Computed values

* Li-Ni-Ga compound LiNiGa2 in Fm-3m, No. 225: vdW-DF2 frequency of the lowest Γ-point optical mode (negative values denote imaginary frequencies) 142.8 cm-1
* rock-salt NaBr in Fm-3m, +2.4% biaxial strain in the (001) plane: r2SCAN+rVV10 V/N 26 Å3/atom [experimental value: unstrained NaBr (Fm-3m): volume = 26.65 Å³/atom (305 K, diffraction)]
* Bi3Fe3S8 (bismuth iron sulfide) in R-3m, No. 166: revPBE density of states within about 0.4 eV of the Fermi energy 0.655 states/eV per atom, spin polarization around the Fermi energy -60.14 %, maximum local spin moment 3.458 Bohr magnetons
* CsCl-type ruthenium aluminide: DFT-PBEsol density of states within about 0.2 eV of the Fermi energy 0.786 states/eV per atom, mean Fermi speed 5.631 10⁵ m/s, VRH shear modulus G 114.2 GPa, Hill-averaged Young's modulus 292.1 GPa, elastic modulus C11 336.1 GPa, elastic modulus C12 161.7 GPa [experimental value: shear modulus = 106 GPa (polycrystal, experimental column of Table 8), Young's modulus = 271 GPa (polycrystal, experimental column of Table 8)]